Calculated properties

| compound | symmetry | system | functional | remark | result | observed |
|---|---|---|---|---|---|---|
| Cu2MnPbTe4 | I-42m | at 4 GPa | MACE-MPA-0 (machine-learned potential) | - | atomic volume 28.1 Å³/atom | - |
| SrBaHfTiO6 | P4/mmm | - | MACE-MPA-0 (machine-learned potential) | - | lowest optical-branch frequency at the BZ center (negative for an imaginary mode) -252.5 cm-1 | - |
| Nb2ZrMoO8 | Pmm2 | -1.5% uniaxial deformation along [010] | revPBE | - | electronic density of states near the Fermi level (within about 0.4 eV) 0.837 states/eV per atom | - |
| Pt10GaAlP2 | Pmmm | - | GGA-PBEsol | - | maximum distance from P to its first-shell neighbors 2.427 Å | - |
| Ga2AlPAs2 | I-4m2 | +1.5% uniaxial strain along [100], other dimensions held | GGA-PBEsol | - | ⟨d_NN⟩ 2.420 Å; smallest first-neighbour distance of phosphorus 2.387 Å; maximum distance from P to its first-shell neighbors 2.400 Å | - |
| InGaN2 | R3m | - | PET-OMAD-S (machine-learned potential) | - | atomic volume 13.4 Å³/atom | - |
| TiHfCN | R3m | +1.2% uniaxial strain along [1-100] | GGA-PBE | - | lattice parameter a 3.183 Å; length of lattice vector c 15.37 Å; crystal density 9.391 g/cm3; ⟨d_NN⟩ 2.209 Å; smallest first-neighbour distance of titanium 2.180 Å; maximum distance from Ti to its first-shell neighbors 2.239 Å | - |
| Nb2Se8I | I422 | - | PET-OMat-S (machine-learned potential) | - | Hill shear modulus 5.77 GPa; aggregate Young's modulus Y (VRH) 15.35 GPa; elastic modulus C11 17.93 GPa; elastic modulus C12 11.12 GPa; elastic modulus C13 4.73 GPa; elastic modulus C33 73.81 GPa | - |
| TiCo2Pd | P4mm | - | GGA-PBE | - | lattice parameter a 2.764 Å; length of lattice vector c 6.980 Å; crystal density 8.475 g/cm3; ⟨d_NN⟩ 2.534 Å | - |
| W2MoS5Se | Cm | uniaxial strain ∥ [010]: +2%, transverse dimensions constant | PET-MAD-S 1.6+D3(BJ) (machine-learned potential) | - | E_strain 5.408 meV per atom; applied uniaxial stress (σ > 0 for tension) 4.620 GPa | - |
| CoAg2Al | P3m1 | - | EAM (force field) | - | atomic volume 15.5 Å³/atom | - |
| Ba4MnTaO8 | Cmmm | - | r²SCAN | - | total magnetic moment per atom 0.00 Bohr magnetons per atom | - |
| Pd2AgLi | Fm-3m | - | GGA-PBE | - | atomic volume 15.5 Å³/atom | - |
| ordered YSc0.5Ga0.5N2 | R3m | same cell size and shape as Y2ScInN4 | GGA-PBEsol | - | ⟨d_NN⟩ 2.333 Å; average nearest-neighbor distance at the 6-coordinate Ga site 2.278 Å | - |
| ordered ZrGe0.5Si0.5O4 | P-4m2 | biaxial ε_∥ = -1.5%, (100) plane | GGA-PBEsol | - | length of lattice vector c 8.265 Å; crystal density 2.348 g/cm3; ⟨d_NN⟩ 1.721 Å; smallest first-neighbour distance of germanium 1.732 Å; maximum distance from Ge to its first-shell neighbors 1.733 Å; (100) out-of-plane strain 2.025 % | - |
| orthorhombic FeS2 | - | - | GGA-PBE | - | crystal density 4.855 g/cm3; ⟨d_NN⟩ 2.234 Å; lattice parameter a 4.450 Å; b-axis length 5.425 Å; length of lattice vector c 3.399 Å; average nearest-neighbor distance at the 4-coordinate S site 2.252 Å | density = 4.8 g/cm³ (marcasite), a = 4.447, b = 5.429, c = 3.385 Å (marcasite, single crystal, 160 K, Pnnm setting, single-crystal X-ray diffraction, on the paper's own axes) |
| ZrTa2 | Fd-3m | - | r²SCAN | - | electronic density of states near the Fermi level (within about 0.2 eV) 2.122 states/eV per atom | - |
| Na2PtO3 | Fddd | biaxial ε_∥ = -2%, (001) plane | WC | - | calculated energy gap 1.41 eV | - |
| VO2 | I4/mmm | spins ferromagnetic | TPSS | - | electronic density of states near the Fermi level (within about 0.4 eV) 0.361 states/eV per atom; spin polarization near E_F 76.48 %; maximum spin magnetic moment on a single atom 0.987 Bohr magnetons | - |
| Li3Cu4NbO8 | C2/m | +1.2% uniaxial deformation along [001] | GGA-PBEsol | - | lattice parameter a 10.84 Å; b-axis length 5.642 Å; length of lattice vector c 5.899 Å; crystal density 5.361 g/cm3; ⟨d_NN⟩ 1.987 Å; smallest first-neighbour distance of oxygen 1.948 Å | - |
| InAl2P3 | Pmm2 | biaxial ε_∥ = -1.2%, (010) plane | MACE-MPA-0 (machine-learned potential) | - | atomic volume 22.2 Å³/atom | - |
| W | Im-3m | - | LAK | - | atomic volume 16.2 Å³/atom | volume = 15.85 Å³/atom (diffraction) |
| L10 AuCu | P4/mmm | +1% biaxial strain in the (001) plane | GGA-PBE | doubtful: the k-mesh, or the interpolation on it, may be too coarse | E_strain 0.909 meV per atom; mean in-plane stress σ_∥ (positive = tensile) 1.062 GPa | - |
| NbN | Fm-3m | - | GGA-PBE | - | atomic volume 10.8 Å³/atom | volume = 10.50 Å³/atom (diffraction) |